Calculated properties

scandium tantalum carbide (Sc6Ta2C7) (space group Fm-3m, #225); DFT (r2SCAN); ΔEf: -0.70 eV/atom
thallium indium selenide (Tl2InSe3) (space group Ibam, #72); r2SCAN+rVV10; ρ: 7.52 g/cm³; formation energy ΔEcp relative to the most competing phases: 1 meV/atom; atomisation energy per atom: 3.14 eV/atom
KCa4Hg2TlC16 (space group P3m1); r2SCAN+rVV10; shear modulus: 52 GPa; modulus of elasticity: 125 GPa
Tl6SiCS7 (space group R3, #146), (2-1-13) face; r2SCAN+rVV10 (remark: perhaps lowered by a distortion); surface energy σ: 0.27 J m⁻²
lanthanum nickel hafnium oxide (La2NiHfO6) (space group P21/c, #14); DFT (r2SCAN); cell volume per atom: 13.0 Å3/atom
cobalt vanadium nitride (Co3VN4) (space group P-43m, #215); DFT (r2SCAN); maximum atomic magnetic moment μ_max: 1.75 μB; volume magnetization μ0M: 0.29 T; magnitude of the spin polarisation P at the Fermi energy: 47 %; energetic preference for ferromagnetism over the lowest-lying alternative ordering: -59 meV per magnetic atom
Ho4GaSbS9 (space group Aea2, #41); hybrid DFT (HSE06); ΔEf: -1.72 eV/atom
ordered Rb0.5Na1.5O (space group R-3m, #166); r2SCAN+rVV10; shear modulus: 16 GPa; modulus of elasticity: 39 GPa
Sr2IrGa3 (space group P-6m2); DFT (r2SCAN); ΔEf: -0.58 eV/atom
Bi3SbO8 (space group P-1), (11-1) surface; DFT (r2SCAN); surface energy σ: 0.75 J m⁻²
BaNd2Ir2H12Te (space group P-3m1, #164), (10-13) face; DFT (r2SCAN) (remark: perhaps lowered by a distortion); surface energy σ: 0.61 J m⁻²
KBiSe2 (space group R-3m); hybrid DFT (HSE06); calculated bandgap: 1.76 eV; vs measured: band gap 1.09 eV (powder, diffuse reflectance)
erbium magnesium silicide (Er4Mg3Si2) (space group P2/m, #10), (012) face; DFT (r2SCAN); surface energy σ: 1.04 J m⁻²
Ti4C3As2 (space group R-3m, #166); DFT (r2SCAN); cell volume per atom: 14.0 Å3/atom
Y11AgNb3ReO28 (space group P1), (010) surface; DFT (r2SCAN); surface energy σ: 1.00 J m⁻²
manganese molybdenum nitride (MnMoN2) (space group Pbcm, #57), (110) face; DFT (r2SCAN); surface energy σ: 2.33 J m⁻²
PbZn2GeO6 (space group R3, #146), lithium on the zinc site (Li(Zn)); r2SCAN, against HSE06's band edges; position of the defect's donor level below E_CBM: 1.40 eV; acceptor level above the VBM: 1.01 eV; ionization energy of the deepest defect level, measured from the nearer band edge: 1.01 eV
Mn8Ir9Au5Al4 (space group P4/mmm); DFT (r2SCAN); ΔEf: -0.57 eV/atom
radium tantalum oxide (RaTaO3) (space group Pm-3m, #221), (221) face; r2SCAN+rVV10; surface energy σ: 1.46 J m⁻²
Li8Co7IrC32O32 (space group P-43m, #215); hybrid DFT (HSE06); calculated fundamental gap including spin–orbit effects: 4.81 eV
TlMg6AlSn8(BO3)16 (space group R-3, #148); DFT (r2SCAN); calculated bandgap: 1.52 eV
RbBa4Nb13O22 (space group I4mm); DFT (r2SCAN); cell volume per atom: 13.7 Å3/atom
strontium germanide (SrGe) (space group P21/c, #14), (100) face; DFT (r2SCAN); ionization potential: 2.31 eV
hafnium tantalum carbide (Hf2TaC3) (space group I4/mmm, #139); DFT (r2SCAN); ΔEf: -0.97 eV/atom
scandium iodide (ScI2) (space group P-3m1, #164), (0001) face; r2SCAN+D4; work function Φ: 3.29 eV
Mg2OTe (space group P4/nmm, #129); hybrid DFT (HSE06); calculated bandgap: 2.62 eV
bismuth telluride (Bi3Te4) (space group R-3m, #166); r2SCAN+rVV10; cell volume per atom: 34.5 Å3/atom
GeSi11C12 (space group Pm); HSE06+D3; ΔEf: -0.29 eV/atom
Hf2GeAs3 (space group P-4m2, #115); DFT (r2SCAN); ΔEf: -0.79 eV/atom
ordered Hg0.25Cd0.75In2Se4 (space group P-4, #81); r2SCAN+rVV10; cell volume per atom: 28.6 Å3/atom
potassium protactinium phosphide (KPa3P4) (space group R-3m, #166); DFT (r2SCAN); bulk modulus: 73 GPa
Y6MoH6O6 (space group R-3, #148); r2SCAN+rVV10; splitting between the lowest and next conduction bands at the conduction band minimum: 1.25 eV; closest approach in energy of the top valence band to the next lower band around the VBM: 0.01 eV; smallest principal effective mass of holes: 5.44 m0; maximum eigenvalue of the hole effective-mass tensor: 5.53 m0; splitting between the spin-up and spin-down valence band maxima: 0.00 eV; energy separation between the highest and second-highest valence bands at the VBM k-point: 0.14 eV